Simulation summary

In the lab, Cu2Y2O5 (Pna21) shows a volume of 13.14 Å³/atom (diffraction). With r²SCAN, we obtain for Cu₂Y₂O₅ [I4₁/amd] a volume of 13 Å³ per atom.

In the lab, Cs2LiVO4 (Cmc21) shows a volume of 19.02 Å³/atom (diffraction). With r²SCAN, we obtain for Cs2LiVO4 [Cmc21] a volume of 19 Å³ per atom.

With r²SCAN, we obtain for NiRb₃O₃ [Imm2] a volume of 23 Å³ per atom.

With r2SCAN+U, we obtain for Mn₂Tl₂OF₅ [I4mm] a volume of 14 Å³ per atom.

Measurements on SnCu2BaSe4 (Ama2) find a volume of 26.37 Å³/atom (298 K, diffraction). Calculations on SnCu₂BaSe₄ [Ama2] with r²SCAN yield a volume of 27 Å³ per atom.

In the lab, NbNaO3 (R-3) shows a volume of 12.83 Å³/atom (diffraction). Calculations on ilmenite-type NbNaO₃ with HSE06 yield a volume of 13 Å³ per atom.

With r²SCAN, we obtain for cubic perovskite NiAgF₃ a volume of 12 Å³ per atom.

With r²SCAN, we obtain for CaMgSi2As4 [I-4] a volume of 24 Å³ per atom.

Calculations on Cs2PbZnF6 [Fm-3m] with GGA-PBE yield a volume of 19 Å³ per atom.

When TaAgRb2S4 (Fddd) is measured, the volume is 29.64 Å³/atom (diffraction). With r2SCAN+rVV10, we obtain for TaAgRb₂S₄ [Fddd] a volume of 29 Å³ per atom.

Calculations on TlCuZrS3 [Cmcm] with GGA-PBE yield a volume of 22 Å³ per atom.

With r²SCAN, we obtain for Mg2Cu3Al [R-3m] a volume of 15 Å³ per atom.